First-principles data

At the r²SCAN level, Cs1 S6 Sc3 Zr1 in P2$_{1}$/m shows a B$_{0}$ of 43 GPa. According to r2SCANh, Ag2Ru2O7 in Fd-3m has an average volume per atom of 11.6 Å3/atom. At the r2SCAN+rVV10 level, LiIrAl2 in Fm-3m shows a calculated energy gap of 0.00 eV. According to HSE06+D3, As1 Na7 S2 in I4/mmm has a net spin moment of 0.00 Bohr magnetons per atom. At the HSEsol level, Hg1 Mg3 Te4 in P$\bar{4}$3m shows an average volume per atom of 33.3 Å3/atom. At the r²SCAN level, Ir1 Nb1 Ta1 in Cmm2 shows a B$_{0}$ of 262 GPa. At the r²SCAN level, Hf1 Ru8 Si7 in P4/mmm shows an average volume per atom of 12.9 Å3/atom. According to r²SCAN, Ta3W2PdSb in I4/mmm has a calculated energy gap of 0.00 eV. According to r²SCAN, the B16 Mn1 Re7 (11$\bar{2}$2) surface in P$\bar{6}$m2 has a specific surface energy of 3.89 J m⁻². According to r2SCAN+rVV10, γ-CsPbCl$_{3}$ has an average volume per atom of 34.6 Å3/atom. Measurements on CsPbCl3 (Pm-3m) find a volume of 35.22 Å³/atom (diffraction). According to r2SCAN+rVV10, the As1 La1 Se4 Sr4 (001) surface in I4/m has an ionization energy of 4.02 eV. According to r2SCAN+rVV10, the Pt1 Sr2 (331) surface in Fm$\bar{3}$m has a work function φ of 2.68 eV.